First-principles data

Formula & Space group & Case & experiment & Theory & Atomic volume [Å3/atom] \\
\hline
trigonal Te & - & +1.5% uniaxial strain along [1-100] & unstrained Te (P3121): volume = 33.94 Å³/atom (diffraction) & DFT-PBEsol & 32 \\
Cd4Hg2SeS5 & P3m1, No. 156 & +3% biaxial strain in the (11-20) plane & - & DFT-r2SCAN & 27 \\
SbScSe2Te & R3m, No. 160 & - & - & PBE+D3(BJ) & 26 \\
ordered Ga0.5In1.5O3 & R3, No. 146 & - & - & DFT-r2SCAN & 12 \\
Cd2GeSiO6 & R3 & - & - & DFT-r2SCAN & 11 \\
GeSb2Te4 & I-4m2, No. 119 & - & - & DFT (LDA) & 31 \\
Li3Zn2Bi2 & C2/m, No. 12 & - & - & PET-MAD-S 1.6 (machine-learned potential) & 20 \\
ordered InSbSe1.5Te1.5 & Imm2, No. 44 & -1% uniaxial strain along [001] & - & DFT-r2SCAN & 28 \\